Calculated properties

When Ba2P2O7 (C2/m) is calculated with AM05, the V/N is 16 Å³ per atom. As measured, Ba2P2O7 (Pnma) has a volume of 16.33 Å³/atom (298 K, diffraction).

When rhombohedral Se (R-3) (at 2 GPa) is calculated with r²SCAN+D3(BJ), the V/N is 25 Å³ per atom. Experiment gives Se (R-3) at ambient pressure a volume of 27.51 Å³/atom (diffraction).

We ran hybrid DFT (HSE06) on Pb6Se5 (C2/m) and found that its V/N is 31 Å³ per atom.

We ran DFT (r2SCAN) on ZnIn2SnP4 (I-42m) and found that its V/N is 24 Å³ per atom.

We ran DFT (r2SCAN) on zinc-blende GaSb (F-43m) and found that its V/N is 29 Å³ per atom.

When InAl3Sb2P2 (P3m1) is calculated with DFT (LDA), the V/N is 25 Å³ per atom.

We ran r²SCAN+D3(BJ)-ATM on PtPdSe4 (C2/m) (+0.75% biaxial strain in the (100) plane) and found that its V/N is 21 Å³ per atom.

When InAl2NP2 (I-4m2) is calculated with MACE-MPA-0 (machine-learned potential), the V/N is 18 Å³ per atom.

When Pb4SnSe2Te3 (R3m) ((0001) in-plane biaxial strain of -1.5%) is calculated with hybrid DFT (HSE06), the V/N is 31 Å³ per atom.

We ran DFT (r2SCAN) on Mg6NiPtPd4 (I4/mmm) (uniaxially strained by -1.6% along [001]) and found that its V/N is 15 Å³ per atom.

We ran r²SCAN+rVV10 on Mn2B2Si (Cmmm) ((001) in-plane biaxial strain of -2.4%) and found that its V/N is 8 Å³ per atom.

When MgCd7SSe7 (P3m1) is calculated with mBEEF, the V/N is 28 Å³ per atom.

When C2ClNO (P-1) (under 1.5 GPa) is calculated with rVV10, the V/N is 15 Å³ per atom.

We ran DFT (r2SCAN) on Ag2LiSbTe4 (I-42m) and found that its V/N is 33 Å³ per atom.

When YGaSe3 (R3m) is calculated with MACE-MPA-0+D3(BJ) (machine-learned potential), the V/N is 26 Å³ per atom.

When LiH (R3m) (-4.5% biaxial strain in the (0001) plane) is calculated with BEEF-vdW, the V/N is 7 Å³ per atom. Experimentally, unstrained LiH (Fm-3m) has a volume of 8.45 Å³/atom (diffraction).

We ran DFT (r2SCAN) on SrLaNS (R3m) and found that its V/N is 23 Å³ per atom.

We ran SevenNet-l3i5 (machine-learned potential) on TiCu3Zn4 (P4/mmm) (remark: doubtful: it relaxed to a cell whose proportions differ from the given one's by over 8%) and found that its V/N is 14 Å³ per atom.

We ran PET-MAD-S 1.6 (machine-learned potential) on Ir2PdZn3 (P4/mmm) and found that its V/N is 14 Å³ per atom.

We ran DFT (LDA) on Ag2PbCdCl6 (R3) and found that its V/N is 23 Å³ per atom.

We ran hybrid DFT (HSE06) on AgIn2AsS2 (I-4m2) (under 1 GPa) and found that its V/N is 26 Å³ per atom.

We ran r²SCAN+D4 on MgSiO3 post-perovskite (Cmcm) (+1% uniaxial strain along [010]) and found that its V/N is 8 Å³ per atom. Experiment gives unstrained MgSiO3 (Pbca) a volume of 10.42 Å³/atom (diffraction).

When HfRuI2Br4 (C2/m) is calculated with rVV10, the V/N is 31 Å³ per atom.

We ran DFT (LDA) on CuPt (P4/mmm) and found that its V/N is 13 Å³ per atom.

When CuGe2P3 (Cm) is calculated with MACE-MPA-0 (machine-learned potential), the V/N is 19 Å³ per atom.

We ran DFT-PBEsol on SnPb3O4 (I4mm) (remark: doubtful: it relaxed to a cell whose proportions differ from the given one's by over 8%) and found that its V/N is 19 Å³ per atom.

When MgAg2SnSe4 (P-42m) is calculated with SevenNet-l3i5 (machine-learned potential), the V/N is 28 Å³ per atom.

We ran DFT (r2SCAN) on Si3GeSn2 (I-4m2) ((001) in-plane biaxial strain of +3%) and found that its V/N is 26 Å³ per atom.

When Sr3BN3 (P4/mmm) is calculated with WC, the V/N is 17 Å³ per atom.

When RuNiCuGa (F-43m) is calculated with optB88-vdW, the V/N is 13 Å³ per atom.

When MgZnZr2Rh2 (Imma) is calculated with r²SCAN+rVV10, the V/N is 17 Å³ per atom.

We ran DFT-PBEsol on Cr2MoRh9 (P-3m1) and found that its V/N is 13 Å³ per atom.